First-principles data

When Bi2O6ScY in P3m1, #156 is calculated with PBE, the average electron effective mass is 0.46 m0. We ran LDA on CaCdO6Si2 in C2/c, #15 (remark: without LO-TO splitting) and found that its highest Γ-point phonon frequency is 1057 1/cm. We ran PBEsol on TaW in Cmme, #67 (+1% biaxial strain in the (100) plane, other dimensions held) and found that its near-Fermi-level density of states (DOS, window half-width ≈ 0.2 eV) is 0.726 states/eV per atom, its ⟨vF⟩ is 5.743 10⁵ m/s, its E_strained − E_unstrained is 5.654 meV atom⁻¹ and its mean in-plane stress σ∥ (positive = tensile) is 5.508 GPa. We ran rSCAN on CoFe in Pm-3m, #221 (-1% uniaxial strain along [111]) and found that its total magnetic moment per atom is 2.40 μB/atom. Experiment gives unstrained CoFe (CuZn type, Pm-3m) a saturation moment per atom of 2.35 μB (0 K, ordered state). We ran PET-OMat-S (machine-learned potential) on GeIrNi2Si2 in Pm, #6 (remark: without LO-TO splitting) and found that its highest Γ-point phonon frequency is 390 1/cm. When CdZn3S3Se in Pm (+1.5% biaxial strain in the (001) plane, other dimensions held) is calculated with GLLB-SC, the computed Eg is 2.76 eV. When Sn2TeS in P4/mmm (on the lattice of Pb2TeS) is calculated with PBEsol, the bulk modulus is 37 GPa. When Cu2O2Pb in C2/c, #15 is calculated with LDA, the computed lowest direct bandgap is 0.714 eV. Measurements on it find a band gap of 1.7 eV (powder, optical measurement). We ran r2SCAN on Mg3O4Sn in Cmmm, #65 and found that its volume per atom is 11.2 A^3/atom. When rock-salt AsTm in Fm-3m, #225 is calculated with PBEsol, the volume per atom is 23.3 A^3/atom. Measurements on it find a volume of 23.28 Å³/atom (diffraction). When Al8CuRh2Ti in Cmmm, #65 is calculated with PBEsol, the near-Fermi-level density of states (DOS, window half-width ≈ 0.4 eV) is 0.390 states/eV per atom. We ran r2SCAN+D3(BJ)-ATM on In2SbP in P-4m2 (remark: without LO-TO splitting) and found that its highest Γ-point phonon frequency is 284 1/cm. When As2GaIn4P3 in R3m, #160 is calculated with PBEsol (remark: without LO-TO splitting), the highest Γ-point phonon frequency is 326 1/cm. When Co6NbTi in P4/mmm, #123 (+1.5% biaxial strain in the (001) plane) is calculated with r2SCAN, the volume per atom is 11.6 A^3/atom. We ran r2SCAN on Cl4Cs2Pd in P4/mmm, #123 (on the lattice of Tl2PdCl4) (remark: without LO-TO splitting) and found that its highest Γ-point phonon frequency is 322 1/cm. When W3MoO12 in Amm2 (+1.2% uniaxial strain along [010]) is calculated with r2SCAN, the lattice parameter along the a axis is 5.280 Å, the unit-cell edge length b is 10.75 Å, the c is 7.940 Å, the density is 6.188 g/cc, the average nearest-neighbour interatomic distance is 1.823 Å and the shortest O–neighbor distance in the first coordination shell is 1.722 Å. We ran GW (G0W0@PBE) on MgO4Zn3 in P3m1, #156 (-2% uniaxial strain along [0001]) and found that its computed lowest direct bandgap is 2.594 eV. In the lab, MgO4Zn3 (alloy, P63mc) shows a band gap of 3.83 eV (film, optical absorption). We ran PET-OMAD-S (machine-learned potential) on Na2SnPbI6 in P4/mmm (at 1.5 GPa) and found that its volume per atom is 43.1 A^3/atom. We ran PBEsol on HgSe6Te2Zn7 in Amm2, #38 (on the lattice of Cd7HgSe6Te2) and found that its average nearest-neighbour interatomic distance is 2.630 Å and its mean distance d_avg of the 4 nearest atoms from the Zn site is 2.664 Å. When ReS4V in P-6m2, #187 (-1.5% biaxial strain in the (0001) plane) is calculated with PBE+D3(BJ), the strain perpendicular to the (0001) plane is 0.567 %. When NiSi2Ti in P4/mmm, #123 is calculated with PBE (remark: doubtful: it includes the strain energy of another functional's geometry), the formation enthalpy is -0.49 eV atom⁻¹. When O5TiW in Pmn21, #31 (-1.5% biaxial strain in the (100) plane) is calculated with PET-OMat-S (machine-learned potential), the volume per atom is 13.3 A^3/atom. We ran GFN1-xTB (tight binding) on Ga4Al3As7 in R3m and found that its volume per atom is 23.0 A^3/atom. We ran PBEsol on HfN3NbTi in Imm2, #44 (+4.5% shear strain between [010] and [100]) and found that its average nearest-neighbour interatomic distance is 2.156 Å, its shortest Hf–neighbor distance in the first coordination shell is 2.168 Å and its longest Hf bond length in the first coordination shell is 2.200 Å.